Compound & Space group & Case & Functional & Remark & Volume [Å³/atom] & expt. \\
\hline
rhombohedral Ge$_2$TiNbO$_6$ & No. 146 & - & vdW-DF2 & - & 16 & - \\
AgC2N3 & Pnma & -1% biaxial strain in the (001) plane & PBEsol & - & 15 & unstrained AgC2N3 (Pnma): volume = 14.53 Å³/atom (diffraction) \\
trigonal Nb$_2$TiSiC$_4$ & No. 156 & +2.4% uniaxial strain along [11-20] & HSE06 & - & 13 & - \\
Hg2BC2 & I4/mmm & - & PBEsol & - & 13 & - \\
MnS & I-4m2 & - & SevenNet-0 (machine-learned potential) & doubtful & 23 & MnS (F-43m): volume = 21.95 Å³/atom (diffraction) \\
tetragonal YTe (yttrium monotelluride) & No. 129 & - & HISS & - & 29 & YTe (Fm-3m): volume = 28.30 Å³/atom (diffraction) \\
hexagonal YCu$_3$B$_2$ & No. 191 & - & r2SCAN-L & - & 12 & - \\
orthorhombic GaO (gallium(II) oxide) & No. 44 & - & PBEsol & - & 15 & - \\
Ti4WCu3 & P4/mmm & - & EAM (force field) & - & 15 & - \\
Ge3SiC4 & Pm & - & LDA & - & 12 & - \\
orthorhombic Hf$_3$TiCN$_3$ & No. 47 & - & r²SCAN & - & 11 & - \\
tetragonal CaMn$_2$Sn$_2$ & No. 139 & - & r²SCAN & - & 24 & - \\
zinc-blende ZnSe & No. 216 & -3% uniaxial strain along [001] & PET-OMat-S (machine-learned potential) & - & 23 & unstrained ZnSe (F-43m): volume = 22.76 Å³/atom (diffraction) \\
orthorhombic ScVO$_4$ (scandium orthovanadate) & No. 63 & - & r2SCAN+rVV10 & - & 13 & ScVO4 (I41/amd): volume = 11.79 Å³/atom (296 K, diffraction) \\
Ba2AuCuAl6 & R-3m & - & PET-OMat-S (machine-learned potential) & - & 24 & - \\
orthorhombic MgGaPO & No. 29 & - & PBEsol & - & 16 & - \\
trigonal KGeO$_6$I & No. 149 & - & MACE-MPA-0 (machine-learned potential) & - & 16 & - \\
monoclinic PbHfO$_3$ (lead hafnium oxide) & No. 12 & - & PBEsol & - & 15 & PbHfO3 (Pbam): volume = 14.12 Å³/atom (diffraction) \\
tetragonal ordered Mg$_{0.25}$Cd$_{0.75}$ZnZr & No. 107 & - & HSE06 & - & 20 & - \\
triclinic Au$_2$AsPSe$_8$ & No. 1 & - & r2SCAN+D3(BJ) & - & 29 & - \\
orthorhombic ZrAgAl & No. 38 & - & SevenNet-l3i5 (machine-learned potential) & - & 19 & - \\
tetragonal Sr$_2$CaAl & No. 99 & - & vdW-DF & - & 39 & - \\
rhombohedral ordered Ge$_{0.1}$Sn$_{0.9}$ & No. 160 & +3% biaxial strain in the (0001) plane & HISS & - & 35 & - \\
monoclinic BaN$_3$Cl & No. 11 & - & LAK & - & 20 & - \\